First-principles data

ordered Rb$_{0.5}$K$_{0.5}$Sr$_{0.75}$Ca$_{0.25}$Sb [Fmm2, orthorhombic] by HSE06 -> calculated E$_{gap}$ 1.8 eV
CsRbSc2O4 [P-6m2] by r2SCAN -> lowest zone-center optical phonon frequency (negative if imaginary) 56.13 1/cm, average electronic part of the relative permittivity 3.997, directionally averaged long-wavelength refractive index 1.999, double refraction (n$_e$ − n$_o$) -0.111
NiCuSn4 [P4/mmm] by LDA -> atomic volume 20 Å^3/atom
MgZn$_5$S$_3$Se$_3$ [P3m1, trigonal], -1.2% biaxial strain parallel to (0001) by OFR2 -> atomic volume 21 Å^3/atom
BeZnCd2Se4 [P-42m] by r2SCAN+D4 -> directionally averaged hole effective mass (harmonic mean) 0.332 m_e, highest phonon frequency at q = 0 for the cell used in the calculation 429.2 1/cm
monoclinic tungsten diphosphide by SCAN -> DOS near E$_F$ (about ±0.2 eV) 0.254 states/eV per atom
indium(II) telluride [Fmm2, orthorhombic] by r2SCAN+D3(BJ) -> ρ$_{calc}$ 5.514 g cm⁻³, nearest-neighbor distance averaged over all atoms 2.813 Å, cell length a 4.337 Å, b-axis lattice constant 18.12 Å, cell parameter along the c axis 7.430 Å, mean distance between the indium site and the 4 closest atoms 2.830 Å; vs measured: InTe (I4/mcm): density 6.29 g/cm³ (298 K)
Sc$_2$ZrNbGe$_2$ (scandium zirconium niobium germanide) [P$\bar{4}$m2, tetragonal] by HSE06 -> formation energy -0.8 eV/atom
ordered Ga$_{0.5}$Al$_{0.5}$P [P$\bar{4}$m2, tetragonal] by r2SCAN -> formation energy -0.6 eV/atom
Rb$_3$O$_4$F [I4/mmm, tetragonal] by MS-B86bl -> atomic volume 23 Å^3/atom
ordered Mg$_{0.25}$Cd$_{0.25}$Zn$_{0.5}$S [I$\bar{4}$2m, tetragonal] by PBEsol -> total (electronic + ionic) dielectric constant 9
Hf2TiRh9 [P-3m1] by PBEsol (remark: without LO-TO splitting) -> highest-frequency Γ mode without LO–TO splitting 246 1/cm
Ge5SSe3Te [R3m] by r2SCAN (remark: without LO-TO splitting) -> highest-frequency Γ mode without LO–TO splitting 253 1/cm
hexagonal palladium monotelluride, +0.5% biaxial strain parallel to (0001) by HSE06 -> lowest zone-center optical phonon frequency (negative if imaginary) 73.54 1/cm
SrWO4 [P2/c] by RPA@r2SCAN (remark: doubtful: it includes the strain energy of another functional's geometry) -> formation energy -2.7 eV/atom; vs measured: SrWO4 (I41/a): formation enthalpy -1639 kJ/mol, or -2.832 eV/atom (298 K, Barin's thermochemical tables)
CaBiS$_2$Cl [C2/m, monoclinic] by PBEsol (remark: without LO-TO splitting) -> highest-frequency Γ mode without LO–TO splitting 299 1/cm
Zn$_2$PbSiSbP$_3$ [P1, triclinic] by r2SCAN+rVV10 -> atomic volume 23 Å^3/atom
Mg3Er [Fm-3m] by r2SCAN -> atomic volume 24 Å^3/atom
Pb$_3$CdSe$_2$Te$_2$ [R3m, rhombohedral] by rev-vdW-DF2 (remark: doubtful: it includes the strain energy of another functional's geometry) -> formation energy -0.5 eV/atom
ScIn3GaN5 [R3m] by PET-OMAD-S (machine-learned potential) -> lowest zone-center optical phonon frequency (negative if imaginary) 48.38 1/cm
Sb$_3$ScSe$_2$S$_2$Te$_2$ [Cm, monoclinic] by r2SCAN+D3(BJ)+SOC (remark: doubtful: it includes the strain energy of another functional's geometry) -> formation energy -0.7 eV/atom
SnSi$_2$ (tin silicide) [I$\bar{4}$m2, tetragonal] by r2SCAN -> lowest zone-center optical phonon frequency (negative if imaginary) 70.00 1/cm
PdNiSn$_4$ intermetallic [P4/mmm, tetragonal] by HSE06 -> bulk modulus K 89 GPa
Cu$_2$AgZn intermetallic [P4/mmm, tetragonal] by PBEsol -> lowest zone-center optical phonon frequency (negative if imaginary) 127.4 1/cm
inverse Heusler Fe$_2$NiGa by PBEsol -> formation energy -0.2 eV/atom
Y$_3$IrAg$_2$ intermetallic [P$\bar{3}$m1, trigonal] by r2SCAN -> calculated E$_{gap}$ 0.0 eV
ordered ZnGa$_{0.5}$Al$_{1.5}$O$_4$ [R$\bar{3}$m, rhombohedral], -1.2% biaxial strain parallel to (0001) by PBEsol -> total energy per atom referenced to zero strain 3.621 meV atom⁻¹, mean in-plane stress σ$_∥$ (positive = tensile) -5.066 GPa
BSi2As [I-42d], +0.75% biaxial strain in the (001) plane by HSE06 -> perpendicular strain ε$_⊥$ along the (001) normal -0.486 %
TiSe2Br2 [C2/m], on the lattice of ZrSe2Br2 by rVV10 (remark: without LO-TO splitting) -> highest-frequency Γ mode without LO–TO splitting 309 1/cm
Al$_5$N$_4$As [Imm2, orthorhombic] by LDA -> DOS near E$_F$ (about ±0.2 eV) 0.092 states/eV per atom
MgZn7S8 [P3m1] by PBEsol -> average electronic part of the relative permittivity 5.767, directionally averaged long-wavelength refractive index 2.401, double refraction (n$_e$ − n$_o$) 0.020
Rb3LaBr6 [C2/m], on the lattice of Rb3LaCl6 by r2SCAN -> nearest-neighbor distance averaged over all atoms 2.974 Å, average distance from the Br site to its first coordination shell 2.881 Å